Computed values

When alpha-tin monosulfide is calculated with vdW-DF3-opt2, the cell volume per atom is 24.4 Å³ per atom. Measurements on it find a volume of 24.19 Å³/atom (diffraction).